r2SCAN predicts that ScIrGa2 (space group Cmcm) has a unit-cell edge length a of 4.191 Å, a unit cell dimension b of 9.643 Å, a cell length c of 6.617 Å, a density of 9.355 g cm⁻³, a mean nearest-neighbour distance of 2.593 Å and a minimum interatomic distance of 2.536 Å. r2SCAN predicts that an aluminum atom occupying a silicon lattice site (5-fold site) in ZnAu<sub>4</sub>Sr<sub>2</sub>Si<sub>3</sub> (space group C222) (1 of 9 replaced) has a unit-cell edge length a of 6.266 Å, a unit cell dimension b of 6.287 Å, a cell length c of 10.27 Å, a mean distance between the dopant and its 5 nearest neighbours of 2.601 Å and a lattice volume change on a per-atom basis of 0.620 %. r2SCAN gives WGeSi (space group Fmm2) a unit-cell edge length a of 4.619 Å, a unit cell dimension b of 4.621 Å and a cell length c of 24.01 Å. r2SCAN gives N substituting for O in antiperovskite Ba3SnO (space group Pm-3m) (1 in 8) a unit-cell edge length a of 5.479 Å, a mean distance between the dopant and its 6 nearest neighbours of 2.696 Å and a lattice volume change on a per-atom basis of 0.683 %. r2SCAN gives a sulfur atom occupying a tellurium lattice site (site 3 of 4) in ZnCd<sub>2</sub>SeTe<sub>2</sub> (space group P3m1) (1 of 16 replaced) a unit-cell edge length a of 4.405 Å, a cell length c of 21.71 Å, a mean distance between the dopant and its 4 nearest neighbours of 2.565 Å and a lattice volume change on a per-atom basis of -1.405 %. r2SCAN predicts that Cu substituting for Au (site 1 of 3) in Ba3Au4 (space group R-3) (1 in 16) has a unit-cell edge length a of 15.10 Å, a cell length c of 6.508 Å, a mean distance between the dopant and its 8 nearest neighbours of 3.160 Å and a lattice volume change on a per-atom basis of -0.300 %. PBEsol predicts that a (001) film of ZnInGa (about 12 Å thick (on the ordered crystal's own axes)) has a unit-cell edge length a of 3.986 Å, a unit cell dimension b of 9.762 Å, a mean nearest-neighbour distance of 2.634 Å and a geometric thickness (center to center of the outermost atoms) of 10.37 Å. When Si (Fd-3m) is measured, the density is 2.33 g/cm³ (bulk). When Si (P43212) is measured, a = 5.69, c = 6.77 Å (nanostructure, selected-area electron diffraction). HSE06 predicts that ST12 elemental silicon has a unit-cell edge length a of 5.638 Å, a cell length c of 6.798 Å, a density of 2.590 g cm⁻³, a mean nearest-neighbour distance of 2.359 Å and an average bond length from Si to its 4 closest atoms of 2.367 Å. PBEsol predicts that BaSi2 (space group C2/m) has a unit-cell edge length a of 12.15 Å, a unit cell dimension b of 4.174 Å and a cell length c of 7.170 Å. r2SCAN gives a strontium atom occupying a scandium lattice site in InCu<sub>2</sub>ScO<sub>4</sub> (space group C2/m) (1 of 4 replaced) a unit-cell edge length a of 11.64 Å, a unit cell dimension b of 3.333 Å, a cell length c of 11.50 Å, a mean distance between the dopant and its 6 nearest neighbours of 2.425 Å and a lattice volume change on a per-atom basis of 4.099 %. r2SCAN predicts that a cobalt atom occupying a zinc lattice site in ZnSr<sub>2</sub>Te<sub>2</sub>F<sub>2</sub> (space group P-4m2) (1 of 4 replaced) has a unit-cell edge length a of 4.239 Å, a cell length c of 9.308 Å, a mean distance between the dopant and its 4 nearest neighbours of 2.618 Å and a lattice volume change on a per-atom basis of -0.463 %. HSE06 predicts that Sr2GeO4 (space group Ama2) has a unit-cell edge length a of 7.921 Å, a unit cell dimension b of 9.398 Å and a cell length c of 5.865 Å. r2SCAN predicts that a magnesium atom occupying a titanium lattice site in Fe<sub>2</sub>TiZr (space group P4/mmm) (1 of 8 replaced) has a unit-cell edge length a of 3.057 Å, a cell length c of 6.100 Å, a mean distance between the dopant and its 8 nearest neighbours of 2.661 Å and a lattice volume change on a per-atom basis of 0.305 %. PBEsol gives Sc substituting for Ti (site 2 of 2) in Ti3CrC4 (space group R-3m) (1 in 12) a unit-cell edge length a of 2.998 Å, a cell length c of 29.38 Å, a mean distance between the dopant and its 6 nearest neighbours of 2.197 Å and a lattice volume change on a per-atom basis of 1.295 %. r2SCAN+D3(BJ) gives a substitutional Al impurity at the Cd site (AlCd) in PbCdI4 (space group C2/m, #12) (site fraction 1/6) a unit-cell edge length a of 15.90 Å, a unit cell dimension b of 4.386 Å, a cell length c of 7.754 Å, a mean distance between the dopant and its 6 nearest neighbours of 2.984 Å and a lattice volume change on a per-atom basis of -0.674 %. r2SCAN predicts that an aluminum atom occupying an indium lattice site (site 3 of 3) in In<sub>5</sub>Sc<sub>3</sub> (space group Cmmm) (1 of 20 replaced) has a unit-cell edge length a of 8.878 Å, a unit cell dimension b of 8.946 Å, a cell length c of 4.494 Å, a mean distance between the dopant and its 12 nearest neighbours of 3.126 Å and a lattice volume change on a per-atom basis of -0.900 %. r2SCAN gives a vanadium atom occupying a tungsten lattice site in W<sub>2</sub>Nb<sub>4</sub>C<sub>5</sub> (space group C2) (25% V-doped) a unit-cell edge length a of 5.393 Å, a unit cell dimension b of 9.461 Å, a cell length c of 5.372 Å, a mean distance between the dopant and its 5 nearest neighbours of 2.138 Å and a lattice volume change on a per-atom basis of -0.736 %. r2SCAN predicts that SnPb<sub>3</sub>S<sub>2</sub>Se<sub>2</sub> (space group P4/mmm) has a unit-cell edge length a of 4.263 Å, a cell length c of 12.13 Å, a density of 7.253 g cm⁻³, a mean nearest-neighbour distance of 2.999 Å and a minimum interatomic distance of 2.972 Å. PBEsol gives a chlorine atom occupying an oxygen lattice site (site 1 of 2) in lanthanum cobaltate (space group Pnma) (4.17% Cl-doped) a unit-cell edge length a of 5.389 Å, a unit cell dimension b of 7.703 Å, a cell length c of 5.439 Å, a mean distance between the dopant and its 2 nearest neighbours of 2.147 Å and a lattice volume change on a per-atom basis of 4.132 %. r2SCAN predicts that RuMgO<sub>4</sub> (space group P2<sub>1</sub>/c) has a unit-cell edge length a of 5.589 Å, a unit cell dimension b of 4.525 Å, a cell length c of 5.494 Å, a density of 4.966 g cm⁻³, a mean nearest-neighbour distance of 1.897 Å and a lattice parameter β (conventional cell) of 114.3 deg. PBEsol predicts that a gold atom occupying a nickel lattice site (site 4 of 4) in Ni<sub>3</sub>Fe<sub>2</sub>Mn (space group P4/mmm) (16.7% Au-doped) has a unit-cell edge length a of 2.575 Å, a cell length c of 21.18 Å, a mean distance between the dopant and its 12 nearest neighbours of 2.729 Å and a lattice volume change on a per-atom basis of 9.882 %. PBEsol gives a lithium atom occupying a magnesium lattice site in wurtzite magnesium telluride (space group P6<sub>3</sub>mc) (5.56% Li-doped) a unit-cell edge length a of 4.552 Å, a cell length c of 7.405 Å, a mean distance between the dopant and its 4 nearest neighbours of 2.732 Å and a lattice volume change on a per-atom basis of -0.563 %. r2SCAN gives Pd<sub>3</sub>Hf (space group Pm-3m) a unit-cell edge length a of 3.981 Å. r2SCAN gives Si substituting for N (next to 4 In and 2 Sc) in YSc2In3N6 (space group Pmmm) (1 in 24) a unit-cell edge length a of 3.305 Å, a unit cell dimension b of 4.766 Å, a cell length c of 9.922 Å, a mean distance between the dopant and its 6 nearest neighbours of 2.547 Å and a lattice volume change on a per-atom basis of 3.455 %. r2SCAN predicts that a cobalt atom occupying a nickel lattice site in GaNi<sub>2</sub>Si (space group P4/mmm) (1 of 16 replaced) has a unit-cell edge length a of 2.773 Å, a cell length c of 5.920 Å, a mean distance between the dopant and its 13 nearest neighbours of 2.559 Å and a lattice volume change on a per-atom basis of -0.230 %. r2SCAN gives a copper atom occupying a titanium lattice site in pseudobrookite magnesium dititanate (8.33% Cu-doped) a unit-cell edge length a of 3.748 Å, a unit cell dimension b of 9.704 Å, a cell length c of 9.954 Å, a mean distance between the dopant and its 6 nearest neighbours of 1.941 Å and a lattice volume change on a per-atom basis of -0.310 %. r2SCAN gives an oxygen atom occupying a nitrogen lattice site in GaFeMn<sub>6</sub>N<sub>2</sub> (space group Fm-3m) (1 of 8 replaced) a unit-cell edge length a of 7.875 Å, a mean distance between the dopant and its 6 nearest neighbours of 2.000 Å and a lattice volume change on a per-atom basis of 0.389 %. r2SCAN predicts that Sb substituting for Sn (10-fold site) in Pd2AgSn4 (space group R-3m) (1 in 16) has a unit-cell edge length a of 4.398 Å, a cell length c of 27.79 Å, a mean distance between the dopant and its 10 nearest neighbours of 3.057 Å and a lattice volume change on a per-atom basis of 0.424 %. PBEsol gives I substituting for S (site 2 of 7) in Ag4HgGe2S7 (space group Cc) (1 in 14) a unit-cell edge length a of 17.93 Å, a unit cell dimension b of 6.863 Å, a cell length c of 10.34 Å, a mean distance between the dopant and its 4 nearest neighbours of 2.854 Å and a lattice volume change on a per-atom basis of 3.574 %. r2SCAN predicts that a zirconium atom occupying a lead lattice site in rocksalt lead monoselenide (space group Fm-3m) (1 of 16 replaced) has a unit-cell edge length a of 6.160 Å, a mean distance between the dopant and its 6 nearest neighbours of 2.764 Å and a lattice volume change on a per-atom basis of -1.085 %. HSE06 gives Si substituting for N (site 6 of 8) in Sc4GaAl3N8 (space group Cm) (1 in 24) a unit-cell edge length a of 11.08 Å, a unit cell dimension b of 3.398 Å, a cell length c of 11.38 Å and a lattice volume change on a per-atom basis of 1.517 %. r2SCAN predicts that Cl substituting for Te in Hg3Se2Te (space group Cc) (1 in 6) has a unit-cell edge length a of 7.707 Å, a unit cell dimension b of 13.50 Å, a cell length c of 7.724 Å, a mean distance between the dopant and its 4 nearest neighbours of 3.021 Å and a lattice volume change on a per-atom basis of 0.257 %.